DFT results

AM05 run on Fe6HfGe6 (space group No. 191), -1.6% isotropic strain within the (10-10) plane finished: D(E) averaged from about 0.4 eV below to about 0.4 eV above E_F = 0.991 states/eV per atom, electron spin polarization in an energy window around E_F = -41.52 %, max. atomic spin moment m_s = 1.291 Bohr magnetons; vs experiment: unstrained Fe6HfGe6 (P6/mmm): ordered moment = 1.9 μB (for Fe, powder neutron diffraction at low temperature)
MS0 run on AlMnNb (space group No. 194), ferromagnetic order finished: D(E) averaged from about 0.4 eV below to about 0.4 eV above E_F = 0.566 states/eV per atom, electron spin polarization in an energy window around E_F = -3.27 %, max. atomic spin moment m_s = 3.130 Bohr magnetons
r2SCAN+rVV10 run on HfMn2Ni9 (space group P4/mmm) finished: D(E) averaged from about 0.4 eV below to about 0.4 eV above E_F = 0.592 states/eV per atom, electron spin polarization in an energy window around E_F = -25.70 %, max. atomic spin moment m_s = 3.699 Bohr magnetons
AM05 run on Mn2B (space group No. 70), sheared by +3.6% between the [001] and [100] axes finished: D(E) averaged from about 0.4 eV below to about 0.4 eV above E_F = 0.969 states/eV per atom
r2SCAN+rVV10 run on SiTe2 (space group No. 205), -0.8% uniaxial deformation along [111] finished: D(E) averaged from about 0.4 eV below to about 0.4 eV above E_F = 0.549 states/eV per atom
r2SCAN run on Fe2NbZrP2 (space group No. 31), sheared by +1.5% between the [001] and [010] axes (remark: doubtful: the average over energy may be far from the value at the Fermi level itself, and can even change the other way) finished: D(E) averaged from about 0.4 eV below to about 0.4 eV above E_F = 0.585 states/eV per atom
r2SCAN run on Al3Zr5C (space group No. 193) finished: D(E) averaged from about 0.4 eV below to about 0.4 eV above E_F = 0.714 states/eV per atom
r2SCAN run on IrMoTaMn (space group No. 215) (remark: doubtful) finished: D(E) averaged from about 0.4 eV below to about 0.4 eV above E_F = 0.680 states/eV per atom, electron spin polarization in an energy window around E_F = 70.62 %, arithmetic mean of the Voigt and Reuss shear moduli = 92.81 GPa, isotropic Young's modulus in the Voigt–Reuss–Hill (VRH) scheme = 243.4 GPa, maximum zone-centre vibrational frequency of the computational cell = 250.3 cm⁻¹, max. atomic spin moment m_s = 3.585 Bohr magnetons
LDA run on C6H12AgN2O8 (space group P-1), at 4 GPa (remark: doubtful: the average over energy may be far from the value at the Fermi level itself, and can even change the other way) finished: D(E) averaged from about 0.4 eV below to about 0.4 eV above E_F = 0.097 states/eV per atom
TM run on Ga12V (space group No. 204) finished: D(E) averaged from about 0.4 eV below to about 0.4 eV above E_F = 0.452 states/eV per atom, electron spin polarization in an energy window around E_F = -7.91 %, max. atomic spin moment m_s = 0.687 Bohr magnetons
HSE12s run on Mg4BC (space group No. 156) finished: D(E) averaged from about 0.4 eV below to about 0.4 eV above E_F = 0.259 states/eV per atom
PBEsol+SOC run on Ti5Co6Ta (space group No. 65), external pressure of 10 GPa finished: D(E) averaged from about 0.4 eV below to about 0.4 eV above E_F = 1.227 states/eV per atom, max. atomic spin moment m_s = 0.461 Bohr magnetons, maximum absolute site-resolved orbital moment m_orb = 0.027 Bohr magnetons